Within PBE+D3(BJ), BiIn<sub>3</sub> [Fm-3m, #225] (remark: doubtful) is found to have a ⟨v<sub>F</sub>⟩ of 9.700 10⁵ m/s. Within PBE+rVV10L, PbCd2S3 [Cmmm] (on the lattice of BaCd2S3) is found to have a DOS within ~0.2 eV of E<sub>F</sub> of 0.092 states/eV per atom. monoclinic BaBiO3 [C2/m] (+2% biaxial strain in the (100) plane) was studied in PET-OMAD-S (machine-learned potential), where its strain-induced change in total energy equals 9.008 meV/atom and its average in-plane stress (σ<sub>xx</sub> + σ<sub>yy</sub>)/2 (tensile > 0) equals 4.299 GPa. Within GGA-PBEsol, B1 LiCl (-1% (001) biaxial strain) is found to have a lowest optical phonon frequency at Γ (imaginary shown as negative) of 186.3 1/cm, a mean clamped-ion dielectric constant of 3.087, a mean long-wavelength refractive index of 1.757 and a signed birefringence (n<sub>ε</sub> − n<sub>ω</sub>) of 0.003. Measurements on unstrained LiCl (Fm-3m) find a refractive index of 1.646 (extrapolated to infinite wavelength). Measurements on unstrained LiCl (NaCl type, Fm-3m) find an electronic permittivity of 2.7 (infrared reflectivity oscillator fit). Within MACE-MPA-0 (machine-learned potential), WTi<sub>3</sub>Si<sub>2</sub>V<sub>2</sub> [Pm, #6] (remark: doubtful) is found to have a VRH shear modulus G of 47.27 GPa, a Hill Young's modulus E<sub>H</sub> of 128.2 GPa, a Poisson's ratio (Voigt–Reuss–Hill average) of 0.356, a longitudinal wave velocity of the polycrystalline aggregate of 5.550 km s⁻¹, a polycrystalline transverse sound velocity of 2.626 km s⁻¹ and a Debye temperature Θ<sub>D</sub> from the average sound velocity of 359.1 K. Ge<sub>2</sub>BiAsTe<sub>5</sub> [P3m1, #156] was studied in rev-vdW-DF2, where its CBM effective mass equals 0.10 m0. Within r²SCAN, ordered Ga<sub>0.8</sub>Al<sub>0.2</sub>P [R3m, #160] (under +2.25% shear between [11-20] and [1-100]) is found to have a m<sub>h</sub>* (harmonic average over directions) of 0.266 m0, a strain-induced change in total energy of 1.987 meV/atom and a σ<sub>shear</sub> of 1.395 GPa. PbSiGe<sub>2</sub> [R3m, #160] (uniaxial strain ∥ [0001]: +0.8%) was studied in GGA-PBE, where its average transverse strain equals -0.160 %. Within GGA-PBEsol, AlGa<sub>2</sub>N<sub>3</sub> [P3m1, #156] is found to have a total (electronic + ionic) dielectric constant of 9.7. Within r²SCAN, CuCoSi<sub>2</sub> [Pmc2<sub>1</sub>, #26] (+2% (001) biaxial strain) is found to have a calculated band gap of 0.00 eV. A sheet of VTe2 was studied in r²SCAN, where its lowest optical phonon frequency at Γ (imaginary shown as negative) equals 88.32 1/cm. Within GGA-PBEsol, Nb<sub>2</sub>TaCN<sub>2</sub> [P-6m2, #187] (+3% (0001) biaxial strain) is found to have a DOS within ~0.2 eV of E<sub>F</sub> of 0.433 states/eV per atom, a strain-induced change in total energy of 42.67 meV/atom and an average in-plane stress (σ<sub>xx</sub> + σ<sub>yy</sub>)/2 (tensile > 0) of 20.15 GPa. Within DFT-LDA, ZrAl<sub>2</sub>BaO<sub>6</sub> [P4/mmm, #123] (remark: doubtful: it includes the strain energy of another functional's geometry) is found to have a heat of formation of -3.31 eV atom⁻¹. Within MACE-MPA-0 (machine-learned potential), D022 Pd<sub>3</sub>Nb [I4/mmm, #139] is found to have a heat of formation of -0.43 eV atom⁻¹. Within GGA-PBE, ordered Sc<sub>0.6</sub>In<sub>0.4</sub>N [R-3m, #166] (-0.75% (0001) biaxial strain) is found to have a lowest optical phonon frequency at Γ (imaginary shown as negative) of 80.72 1/cm. Within GGA-PBEsol, Mo<sub>3</sub>ZrCr<sub>4</sub>N<sub>8</sub> [Cm, #8] (uniaxial strain ∥ [010]: -2.4%) is found to have an atomic volume of 9.0 Å³ per atom. Within GGA-PBE, Sn₂Pb₂SeSTe₂ [#6] (-1% biaxial strain in the (001) plane) is found to have a calculated band gap of 0.23 eV. Within GGA-PBEsol, Ni<sub>12</sub>CoFeMn<sub>2</sub> [I4/mmm, #139] is found to have an atomic volume of 10.7 Å³ per atom. Within GGA-PBE, In₈TeSeS₆ [Cm, no. 8] (-1.5% biaxial strain in the (010) plane) is found to have a d<sub>max</sub> from Se to its first coordination shell of 2.688 Å. Within GGA-PBE, cubic NbKO<sub>3</sub> (in the RbNbO<sub>3</sub> lattice) is found to have a calculated band gap of 1.45 eV. Within DFT-LDA, Co4N [Pm-3m] is found to have a DOS within ~0.2 eV of E<sub>F</sub> of 1.389 states/eV per atom, a spin polarisation of the electronic states near the Fermi level of -74.86 % and a highest spin moment of any atom of 1.865 μB. Measurements on Co4N (Pm-3m) find an ordered moment of 1.43 μB (film, for Co, 300 K, XMCD). eta-Sn<sub>4</sub>Au [Ccce, #68] (+1.5% (010) biaxial strain) was studied in r²SCAN, where its atomic volume equals 25.8 Å³ per atom. Experiment gives unstrained Sn4Au (Aea2) a volume of 24.84 Å³/atom (diffraction). BiNO<sub>4</sub> [I4<sub>1</sub>/amd, #141] was studied in GGA-PBE, where its CBM effective mass equals 0.79 m0. CrTaTe4 [P-6m2] was studied in LDA (VWN) (remark: doubtful: the cells may be in different spin or electronic states, so their differences needn't come from the stated change), where its magnetic moment per atom equals 0.32 μB per atom.